Calculated properties

| formula | space group | case | theory | remark | highest optical phonon frequency at Γ [1/cm] | expt. |
|---|---|---|---|---|---|---|
| SrS3 | Aea2 | - | DFT (r2SCAN) | without LO-TO splitting | 483 | - |
| ordered Mg1.5Cd0.5Cu | P4/mmm | - | PET-OMAD-S (machine-learned potential) | without LO-TO splitting | 273 | - |
| In3GaAlAs5 | Cm | - | DFT (r2SCAN) | without LO-TO splitting | 344 | - |
| CsTaOBrF3 | P1 | - | HSE06+D3(BJ) | without LO-TO splitting | 641 | - |
| Cu2ZnSnSe4 | I-42m | -2% isotropic strain within the (110) plane | PET-OMAD-S (machine-learned potential) | without LO-TO splitting | 230 | unstrained Cu2ZnSnSe4 (I-4): highest zone-centre phonon = 236 cm⁻¹ (powder, Raman) |
| LaZrCo2Ge2 | P-3m1 | - | DFT (PBEsol) | without LO-TO splitting | 237 | - |
| ordered MgS0.8Te0.2 | I-4m2 | +2.25% equibiaxial strain in (001), other strain components zero | hybrid DFT (HSE06) | without LO-TO splitting | 370 | - |
| TaSnS3Te | P3m1 | - | rVV10 | without LO-TO splitting | 365 | - |
| Cd2HgS2Te | P3m1 | - | hybrid DFT (HSE06) | without LO-TO splitting | 288 | - |
| ordered Ta1.5Nb0.5Mo | P4/mmm | - | PET-OMat-S (machine-learned potential) | without LO-TO splitting | 217 | - |
| Nb3Au2 | I4/mmm | +2.4% equibiaxial strain in (001), other strain components zero | DFT (PBEsol) | without LO-TO splitting | 233 | - |
| ordered Hg0.25Mg0.75Te | Amm2 | +1% strain applied along the [001] axis | DFT (PBEsol) | without LO-TO splitting | 276 | - |
| Ti4S2Se5Te | P3m1 | keeping the Hf4S2Se5Te lattice | r²SCAN+D3(BJ) | without LO-TO splitting | 298 | - |
| Mg4LaAg | P4/mmm | - | hybrid DFT (HSE06) | without LO-TO splitting | 240 | - |
| ordered K0.4Na0.6H | C2/m | - | PET-MAD-S 1.6 (machine-learned potential) | without LO-TO splitting | 917 | - |
| NaCaCoH6 | F-43m | - | DFT-LDA | without LO-TO splitting | 1900 | - |
| SiSSe | Ima2 | - | DFT-LDA | doubtful: it relaxed to a cell whose proportions differ from the given one's by over 8%; without LO-TO splitting | 582 | - |
| CuCdGaS3 | Cm | - | DFT (r2SCAN) | without LO-TO splitting | 371 | - |
| Cs4AuCuAs2 | C2/m | - | PET-MAD-S 1.6 (machine-learned potential) | without LO-TO splitting | 250 | - |
| Ti2RuCu | P4/mmm | - | DFT (PBEsol) | without LO-TO splitting | 299 | - |
| TiTaCu | P4/nmm | under an applied pressure of 9 GPa | SevenNet-l3i5 (machine-learned potential) | without LO-TO splitting | 262 | - |
| K2NaLuF6 | I4/m | - | DFT (PBEsol) | without LO-TO splitting | 493 | - |
| BaNi | P63/mmc | - | HSE03 | without LO-TO splitting | 209 | - |
| BaPdZn2 | R-3m | - | hybrid DFT (HSE06) | without LO-TO splitting | 164 | - |